When KNiF3 (Pm-3m) is measured, the ordered moment is 1.9 μB (perovskite, for Ni, neutron diffraction). Calculations on cubic perovskite KNiF₃ with DFT-PBEsol yield a Ni spin moment of 1.49 μB.
With r2SCAN0, we obtain for dwornikite (NiSO₄·H₂O) a Ni spin moment of 1.77 μB.
Experiment gives NiS2 (Pa-3) an ordered moment of 1.17 μB (for Ni, 4.2 K, neutron powder diffraction). With MS2, we obtain for pyrite-type NiS₂ a Ni spin moment of 1.36 μB.
Calculations on Ni₂ZrAl in Fm3̄m with rVV10 yield a Ni spin moment of 0.00 μB.
With DFT-HSE06, we obtain for Ni₂VGa in Fm3̄m a Ni spin moment of 0.91 μB and a V spin moment of 2.03 μB.
When NiS (nickel arsenide structure, P63/mmc) is measured, the ordered moment is 1.7 μB (for Ni, low-temperature antiferromagnetic phase). With DFT-HSE06, we obtain for millerite (NiS) in R3m a Ni spin moment of 1.21 μB.
With AM05, we obtain for Heusler Ni2TiGa in Fm-3m a Ni spin moment of 0.00 μB and a Ti spin moment of 0.00 μB.
Experiment gives NiWO4 (P2/c) an ordered moment of 2.25 μB (for Ni, by neutron diffraction, on a single crystal). Calculations on NiWO₄ in P2/c (lattice parameters and atomic positions from r2SCAN+U) with r2SCAN with its own U and V yield a Ni spin moment of 1.77 μB.
Experiment gives Ni (Fm-3m) an ordered moment of 0.62 μB (for Ni, neutron scattering). With r2SCAN+D4, we obtain for Ni a Ni spin moment of 0.81 μB.
With vdW-DF2, we obtain for Heusler Ni₂TiIn a Ni spin moment of 0.00 μB and a Ti spin moment of 0.00 μB.
Experiment gives Ni2MnGa (Fm-3m) an ordered moment of 0.24 μB (L2_1, for Ni, extrapolated to 0 K, polarised neutron scattering) and an ordered moment of 2.74 μB (L2_1, for Mn, extrapolated to 0 K, polarised neutron scattering). With rev-vdW-DF2, we obtain for L21 Ni₂MnGa a Ni spin moment of 0.36 μB and a Mn spin moment of 3.27 μB.
In experiments on NiSO4 (Cmcm), the ordered moment is 2.1 μB (orthorhombic, for Ni, 4.2 K). Calculations on NiSO₄ in Cmcm with PBE+U yield a Ni spin moment of 1.75 μB.
Measurements on NaNiO2 (C2/m) find an ordered moment of 1 μB (monoclinic Jahn-Teller distorted layered structure, powder, for Ni, neutron diffraction). Calculations on O'3-NaNiO₂ in C2/m with r2SCAN0 yield a Ni spin moment of 0.97 μB.
With DFT-PBEsol, we obtain for Ni₃(BO₃)₂ kotoite a Ni spin moment of 1.51 μB.
With HSEsol, we obtain for antiperovskite MgNi₃C a Ni spin moment of 0.25 μB.
Calculations on Ba₃NiSb₂O₉ in P6₃mc with DFT-HSE06 yield a Ni spin moment of 1.70 μB.
Calculations on CaCu5-type LaNi₅ with optB88-vdW yield a Ni spin moment of 0.35 μB.
Experiment gives LiNiPO4 (Pnma) an ordered moment of 2.2 μB (for Ni, give or take 0.2, at 5 K, by neutron diffraction, on a single crystal). With PBE+U, we obtain for LiNiPO4 in Pnma a Ni spin moment of 1.74 μB.
As measured, Ni3V2O8 (Cmce) has an ordered moment of 2.4 μB (single crystal, for Ni, 0.1 K, single-crystal neutron diffraction). With vdW-DF-cx, we obtain for Ni₃V₂O₈ in Cmce a Ni spin moment of 1.44 μB.
Experimentally, Ni2MnIn (Fm-3m) has an ordered moment of 0.34 μB (for Ni, 15 K, XMCD) and an ordered moment of 3.7 μB (for Mn, 15 K, XMCD). With HSE06+D3, we obtain for Heusler Ni₂MnIn (remark: D3 may have made this false) a Ni spin moment of 0.95 μB and a Mn spin moment of 4.15 μB.
In the lab, Ni3TeO6 (R3) shows an ordered moment of 2.03 μB (for Ni, neutron powder diffraction). Calculations on Ni₃TeO₆ in R3 with r2SCAN+D4 yield a Ni spin moment of 1.63 μB.
Calculations on L21 Ni₂HfAl with r2SCAN-L yield a Ni spin moment of 0.00 μB.
With r2SCANh, we obtain for Yb₂Ni₁₂P₇ in P6̄ a Ni spin moment of 0.26 μB.
As measured, Ni3Al (Pm-3m) has an ordered moment of 0.075 μB (cubic Cu3Au type (L1_2), for Ni, magnetisation). Calculations on γ′-Ni3Al in Pm-3m with r2SCANh yield a Ni spin moment of 0.46 μB.